{"formula": "manganese copper oxide MnCu2O5", "sg": "C2/m, monoclinic", "case": "neutral vacancy on the O sublattice (VO) (2-fold site), 32-site supercell", "xc": "vdW-DF2", "density of states within about 0.4 eV of the Fermi energy [states/eV per atom]": 0.572, "DOS spin polarization near E_F [%]": -6.16, "net μ_spin per cell [μ_B]": 4.013, "maximum local spin moment [μ_B]": 2.031}
{"formula": "chromium titanium zirconium nitride CrTiZrN3", "sg": "I4mm, tetragonal", "case": "(110)-oriented surface, thickness t = 8.7 Å", "xc": "HSE12", "maximum local spin moment [μ_B]": 3.190}
{"formula": "rhombohedral LaFeO3", "sg": "R-3c, rhombohedral", "xc": "PBEsol", "density of states within about 0.4 eV of the Fermi energy [states/eV per atom]": 0.567, "DOS spin polarization near E_F [%]": -62.88, "maximum local spin moment [μ_B]": 2.551, "observed": "LaFeO3 (orthorhombic perovskite, Pnma): ordered moment 4.6 μB (for Fe)"}
{"formula": "scandium palladium germanide Sc3Pd2Ge4", "sg": "C2/m, monoclinic", "case": "neutral H at an interstitial site (H_i), 27-atom cell, μ_i = μ_i(pure element)", "xc": "PBEsol", "formation energy [eV]": 0.18}
{"formula": "intermetallic Sr5MgZn2", "sg": "Fmmm, orthorhombic", "xc": "HSE06", "density of states within about 0.4 eV of the Fermi energy [states/eV per atom]": 0.918}
{"formula": "LaY3In2", "case": "(110) film, about 9 Å thick ({10-10} on the underlying hexagonal axes), with Pb for the outermost In", "xc": "HSEsol", "vacuum work function [eV]": 3.51}
{"formula": "titanium zinc germanide Ti4ZnGe7", "sg": "I-4m2, tetragonal", "xc": "SCAN", "enthalpy of formation [eV atom⁻¹]": -0.48}
{"formula": "intermetallic Y3PdIn2Al3", "sg": "P-62m, hexagonal", "xc": "PBEsol", "enthalpy of formation [eV atom⁻¹]": -0.68}
{"formula": "SrLaAgS2Te", "sg": "Cmcm, orthorhombic", "xc": "r²SCAN", "lattice constant a [Å]": 4.217, "unit-cell parameter b [Å]": 14.43, "c-axis length [Å]": 11.62}
{"formula": "La5NO2S4", "sg": "P-1, triclinic", "xc": "HSE06", "lattice constant a [Å]": 4.081, "unit-cell parameter b [Å]": 8.130, "c-axis length [Å]": 16.75}
{"formula": "In3Ga3B2As8", "sg": "Pm, monoclinic", "case": "Zn at the In position (ZnIn) (site 1 of 3), 1 of 6 replaced", "xc": "r²SCAN", "lattice constant a [Å]": 6.949, "unit-cell parameter b [Å]": 3.874, "c-axis length [Å]": 13.13, "mean distance between the dopant and its 4 nearest neighbours [Å]": 2.473, "per-atom volume change ΔV/V_0 [%]": -1.927}
{"formula": "zirconium titanium molybdenum nitride Zr3TiMo2N6", "sg": "C2/m, monoclinic", "xc": "MACE-MPA-0 (machine-learned potential)", "volume per atom [Å³/atom]": 11.5}
{"formula": "tungsten aluminum oxide WAlO4", "sg": "C2/m, monoclinic", "case": "Sc at the W position (ScW), 1 of 6 replaced", "xc": "optB88-vdW", "theoretical ε(lowest unoccupied) − ε(highest occupied) [eV]": 0.331}
{"formula": "intermetallic Co2Ni3Al3", "sg": "Amm2, orthorhombic", "xc": "PBEsol", "enthalpy of formation [eV atom⁻¹]": -0.49}
{"formula": "SrAuBiSe3", "sg": "P21/m", "case": "(010) surface, 12.2 Å film", "xc": "LDA", "electron affinity χ [eV]": 4.30}
{"formula": "intermetallic Ca3Zn4", "sg": "Immm, orthorhombic", "xc": "PBEsol", "bulk elastic modulus [GPa]": 37}